Computed values

Compound & Symmetry & Case & Method & Remark & Result & measured \\
\hline
Nb$_8$Pd & I4/mmm & - & r²SCAN & - & unit cell dimension a 9.733 Å; lattice constant c 3.357 Å & - \\
TiTaWAl & P4mm & (110) face, 4.6 Å thick film & optB88-vdW & - & calculated E$_{gap}$ 0.00 eV & - \\
Y$_5$PtZn$_4$ & P4/mmm & (110) face, 10.0 Å thick film & HSE06 & - & calculated E$_{gap}$ 0.00 eV & - \\
Al$_4$P$_2$AsSb & P3m1 & (11-20) face, 4.0 Å thick film & r²SCAN & - & calculated E$_{gap}$ 2.18 eV & - \\
TiPd$_2$Au$_4$ & C2/m & (100) face, 9.0 Å thick film & HSE06 & doubtful: it includes the strain energy of another functional's geometry & surface energy per unit area 1.36 J m⁻² & - \\
Cs$_4$Cl$_3$Br & I4/mmm & neutral chlorine-site vacancy (site 1 of 2), 32 atoms per supercell, pure elements as reference & LDA & doubtful: it includes the strain energy of another functional's geometry & energy of formation 5.27 eV & - \\
Pt$_3$CuAl$_6$ & P3m1 & (11-20) face, 4.2 Å thick film & optB88-vdW & doubtful: it includes the strain energy of another functional's geometry & surface energy per unit area 1.44 J m⁻² & - \\
SiP & R-3m & 2D sheet, thickness of 2 layers & vdW-DF2 & - & E$_{vac}$ − E$_{CBM}$ 4.20 eV & - \\
Ga$_3$Al$_2$As$_2$Sb$_3$ & I-4m2 & (100) face, 8.4 Å thick film & HSE06 & doubtful: the cells may differ in a second way, such as a distortion that only some of them made, so their differences needn't come from the stated change & calculated direct band gap 1.286 eV & - \\
SrNb$_2$O$_6$ & C2/m & - & HSE06+BSE & - & ground-state direct-exciton binding energy 1.006 eV; first bright exciton energy E$_X$ 4.342 eV; index of refraction n at a wavelength of 589 nm accounting for electron-hole attraction 2.101 & - \\
AgCuAsO4 & I-4 & neutral Ag-on-Cu antisite, 28-atom cell, from the pure elements & BEEF-vdW & doubtful & energy of formation 1.02 eV & - \\
wurtzite GaP & - & arsenic on the gallium site, substitution level 1/24 & HISS & - & calculated largest energy gap near the Fermi level 1.268 eV; calculated energy gap between occupied and unoccupied states 1.268 eV & GaP (P63mc): band gap = 2.19 eV (nanostructure, film, 10 K, photoluminescence excitation) \\
Sc2InN3 & P4/nmm & (001) surface, 13.6 Å film & PBEsol & doubtful: the gap is so narrow that the bands may be crossed or inverted & calculated E$_{gap}$ 0.08 eV & - \\
HfTi$_4$Mo$_3$Si$_8$ & Pmm2 & - & r²SCAN+D3(BJ) & - & DOS within ~0.4 eV of E$_F$ 0.515 states/eV per atom & - \\
BiAsSe & Pnma & (110) face, 5.2 Å thick film & r²SCAN+D3(BJ)-ATM+SOC & doubtful: it includes the strain energy of another functional's geometry & surface energy per unit area 0.37 J m⁻² & - \\
scheelite-type BaMoO4 & I41/a & Pb substituting for Mo, 1 in 4 & r²SCAN & - & total spin moment per cell 2 μB; highest spin moment of any atom 0.884 μB & - \\